Computed values

Calculations on KAcSiSe4 (space group P21) with r²SCAN+rVV10, averaged at 300 K yield a mean hole effective mass m_h* of 0.64 m₀. Calculations on K7Na3Cl10 (space group Cmmm) with GGA-PBEsol yield a formation energy from the elements of -1.9 eV/atom. Calculations on HgGe(BO3)2 (space group R-3) with r²SCAN yield an atomic volume of 10 A^3/atom. With GGA-PBEsol, we obtain for NaAsS2 (space group C2/c) a net magnetic moment μ of 0.0 μB per atom. With r²SCAN, we obtain for Ba3PbN (space group P4/mmm) a density ρ of 6.12 g cm⁻³, a decomposition energy (negative if stable) of 57 meV atom⁻¹, a cohesive energy of the solid of 3.42 eV/atom and a density of states at the Fermi energy of 0.61 per eV per atom. Calculations on KSbCl2F2 (space group C2/c) with the Bethe-Salpeter equation (on r²SCAN's bands) yield an E_b^BSE (lowest singlet exciton) of 1.366 eV, an energy offset ΔE of the lowest optically bright exciton from the lowest singlet state of 0.000 meV, a total oscillator strength f_tot of the first bright exciton of 3.67 per nm³, a first bright exciton's oscillator strength in its most strongly absorbed polarisation of 11.0 per nm³ and an exciton singlet–triplet splitting of 923.3 meV. Calculations on YAgTe2 (space group P-3m1) with HSE yield a theoretical E_g of 1.2 eV. Calculations on (HF)3(NF3) (space group R3) with rev-vdW-DF2 yield a formation energy from the elements of -1.1 eV/atom. Measurements on PdH (Fm-3m) find a volume of 8.52 Å³/atom (diffraction). With self-consistent phonons (a learned potential corrected by PBEsol, on DFT's structure as the potential relaxed it when warm), we obtain for beta-palladium monohydride (temperature: 300) a SCPH static-limit frequency of the lowest superlattice phonon at 300 K with a potential corrected to the PBEsol level of 38 cm⁻¹, a lowest static phonon frequency among modes that double the unit cell at 300 K from SCPH using a potential corrected to PBEsol of 84 cm⁻¹, a static frequency of the lowest zone-centre optic mode at 300 K from SCPH using a potential corrected to PBEsol of 432 cm⁻¹, a degree of anharmonicity at 300 K from SCPH with a PBEsol-corrected machine-learning potential of 0.83, an atomic volume at 300 K from SCPH with a PBEsol-corrected machine-learning potential of 8.67 A^3/atom and a F_vib(300 K) from SCPH with a PBEsol-corrected MLIP of 27.4 meV atom⁻¹. Measurements on SnS (Pnma) find a volume of 24.31 Å³/atom (diffraction). With HSE06+D3, we obtain for beta-stannous sulfide an atomic volume of 23 A^3/atom. Calculations on Nb3Co2B6 (space group C2/m) with r²SCAN yield a formation energy from the elements of -0.6 eV/atom. Calculations on LaRu4Ir4Ga8 (space group I4/mmm) with a learned potential, at 300 K with vibrations, on a structure that the potential relaxed and DFT didn't yield a vibrationally corrected equilibrium volume at 300 K (machine learning interatomic potential) of 15.31 A^3/atom. Calculations on Na2HfSe3 (space group C2/c) with HSE yield a theoretical E_g of 2.4 eV. With optB86b-vdW, we obtain for Li3MgCd2Sb3 (space group Imm2) a density ρ of 4.77 g cm⁻³. Calculations on LuIn8P9S36 (space group I-4) with r²SCAN+rVV10 yield a frequency of the softest optical mode at the Brillouin-zone center of 15 cm⁻¹, a highest phonon frequency at Γ with the non-analytical term correction of 577 cm⁻¹ and an average frequency ω_avg of the polar lattice vibrations of 67 cm⁻¹. Calculations on BaBi (space group P63/mmc) with GGA-PBE yield a density ρ of 6.27 g cm⁻³, a decomposition energy (negative if stable) of 9 meV atom⁻¹, a cohesive energy of the solid of 3.10 eV/atom and a density of states at the Fermi energy of 0.41 per eV per atom. In the lab, BaCO3 (witherite, Pnma) shows a formation enthalpy of -1218.8 kJ/mol, or -2.5264 eV/atom (298.15 K). With r²SCAN+rVV10, we obtain for calcite-type barium carbonate a formation energy from the elements of -2.4 eV/atom. Calculations on NaSn2Cl5 (space group I4/mcm) with DD-r²SCANH with spin-orbit coupling yield a theoretical E_g of 4.5 eV. With r²SCAN+rVV10, we obtain for CsCu3O2 (space group P-3m1) an orientation-averaged dn/dp of 43.96 10⁻³ per GPa, a highest photoelastic stress coefficient of 36 per TPa, a largest longitudinal-mode acousto-optic figure of merit of 103.56 10⁻¹⁵ s³/kg and a maximum n⁷p²/(ρv) for Brillouin scattering of 937.4 10⁻⁹ m² s/kg. Calculations on bismuth antimonide (BiSb) (space group I4mm) with r²SCAN, for the best-conducting or the mean polarisation yield a lowest plasmon resonance energy (max-conductivity or avg. polarization) of 5.70 eV. Calculations on Sr4Zr3(CN2)10 (space group Pc) with r²SCAN yield a density ρ of 2.74 g cm⁻³, a decomposition energy (negative if stable) of 27 meV atom⁻¹ and a cohesive energy of the solid of 6.07 eV/atom. With a learned potential, quasi-harmonic to first order, on a structure that the potential relaxed and DFT didn't, we obtain for KMgBS3 (space group P213) an orientationally averaged coefficient of linear thermal expansion α at 300 K from a machine-learned interatomic potential of 20.8 ppm/K, an average Grüneisen parameter at 300 K from a machine-learning potential of 1.35, a MLIP-predicted isochoric thermal pressure coefficient at 300 K of 1.97 MPa/K, an axial thermal expansivity along a at T = 300 K using a machine-learned force field of 20.8 ppm/K, a b-axis CTE at 300 K (ML potential) of 20.8 ppm/K and a MLIP-predicted c-axis CTE at 300 K of 20.8 ppm/K. Calculations on filled skutterudite BaPt4Ge12 with GGA-PBE yield a net magnetic moment μ of 0.0 μB per atom. Calculations on antifluorite dipotassium monosulfide (carriers: holes) with PBEsol, with the gap widened to HSE06's yield a high-frequency dielectric constant with the band gap corrected to the HSE06 value of 2.9 and an ε_static (E_g widened to the HSE06 value) of 5.9.